DFT results

Q: What does rigid-ion Morse (force field) give for tetragonal BTO (+1% axial strain in the [100] direction) (remark: doubtful)?
A: The energy relative to the unstrained cell is 0.513 meV/atom and the uniaxial stress, positive in tension is 1.268 GPa.

Q: What does PBE give for Au5Sn [R32, #155] (-1% axial strain in the [11-20] direction)?
A: The density of states within about 0.2 eV of the Fermi level is 0.284 states/eV per atom, the energy relative to the unstrained cell is 0.306 meV/atom and the uniaxial stress, positive in tension is -0.533 GPa.

Task: estimate the MACE-MPA-0 (machine-learned potential) result for CaHf2O6Sr [Pmm2, #25].
Answer: volume 14 Å³ per atom

Q: What does PBE give for LiMo3O4 [Cmmm] (at 20 GPa)?
A: The lattice constant a is 6.101 Å, the lattice constant b is 8.903 Å, the lattice constant c is 2.665 Å, the density is 8.232 g/cm³ and the mean distance to the nearest neighbour is 1.909 Å.

Q: What does PBEsol give for LiMoO8P2 [P2_1/c, #14] (remark: doubtful: it includes the strain energy of another functional's geometry)?
A: The formation energy is -2.2 eV per atom.

Q: What does LDA give for B4N3P [Pmm2, #25]?
A: The hole mass (harmonic mean over directions) is 0.450 m_e.

Task: estimate the PBEsol result for rock-salt sodium iodide ((111) biaxial strain, ε_∥ = +1%, ε_⊥ = 0).
Answer: calculated band gap 3.5 eV
In the lab, unstrained NaI (Fm-3m) shows an optical gap of 5.6 eV (lowest absorption peak).

Q: What does r2SCAN give for AuPt3 [Pm-3m, #221]?
A: The volume is 16 Å³ per atom.

Task: estimate the PBEsol result for CuAu-ordered GaP0.5As0.5.
Answer: calculated smallest direct gap 1.029 eV
In experiments on GaP0.5As0.5 (alloy, F-43m), the smallest direct gap is 2.04 eV (polycrystal, 1e+17 carriers per cm³, 300 K, electroreflectance).

Task: estimate the PET-OMat-S (machine-learned potential) result for NiTi6Zn [Pm-3, #200] (remark: without LO-TO splitting).
Answer: highest zone-center phonon frequency 292 cm⁻¹

Q: What does PBE+D3(BJ) give for Ag2HN [R3m, #160]?
A: The lowest optical phonon at the zone centre (negative if imaginary) is -391.4 cm⁻¹.

Q: What does LAK give for beta-silicon nitride (relaxed from P63)?
A: The energy relative to the P63/m structure is -0.01 meV/atom.